Simulation summary

Mg3ZnO4 [P3m1], +1% uniaxial strain along [0001] by PBEsol0 => computed band-gap energy 4.4 eV
La₂CoNiSe₆ [R-3] by HISS+SOC => computed band-gap energy 0.0 eV
NaBeSb [P4/nmm] by PET-OMat-S+D3(BJ) (machine-learned potential) => wavenumber of the lowest-lying optical phonon at the Brillouin zone centre (negative if imaginary) 26.31 cm^-1, average lattice thermal conductivity at room temperature 5.135 W/m·K, lattice thermal conductivity κ⊥ (normal to c) at room temperature 6.386 W/m·K, κph ∥ c at room temperature 2.633 W/m·K, average lattice thermal conductivity of the isotopically pure crystal at room temperature 5.155 W/m·K
M'-YTaO₄, -0.5% biaxial strain in the (010) plane by DD-PBE0 => computed band-gap energy 6.3 eV; vs experimental value: YTaO4 (P2/c): optical gap = 5.1 eV (at an unstated temperature, from absorption and luminescence, on a powder)
Nb₇Au [P4/mmm], at 4 GPa by HSE06 => computed band-gap energy 0.0 eV
InAl₃N₃P [Pm], -0.75% biaxial strain in the (001) plane by SevenNet-0+D3(BJ) (machine-learned potential) => volume 14 A^3/atom
Au₅Pt₃ [P4/mmm] by MACE-MPA-0 (machine-learned potential) => wavenumber of the lowest-lying optical phonon at the Brillouin zone centre (negative if imaginary) 28.74 cm^-1
ilmenite CdSnO3 [R-3], +2.4% biaxial strain in the (10-10) plane by PBEsol => computed band-gap energy 1.0 eV; vs experimental value: unstrained CdSnO3 (ilmenite, R-3): band gap = 3.07 eV
Mg₂Au₃Sb [P-3m1] by PBEsol => DOS near EF (about ±0.2 eV) 0.300 states/eV per atom, orientationally averaged unscreened plasma frequency 6.207 eV, free-carrier plasma energy in the ab plane 5.916 eV, ħω_p,c 6.750 eV, ⟨ρλ⟩ (orientational average) 12.63 10⁻¹⁶ Ω m², basal-plane ρλ 13.24 10⁻¹⁶ Ω m²
ZrSnO4 [Cmmm] by r²SCAN+D3(BJ)-ATM => orientationally averaged electronic relative permittivity εr,∞ 4.309, n∞ (orientational average) 2.076
Ba₂SeH₂ [P-3m1] by r²SCAN => E_f -1.3 eV per atom
ScGaAl3N5 [Imm2] by LDA => CBM effective mass 0.50 m_0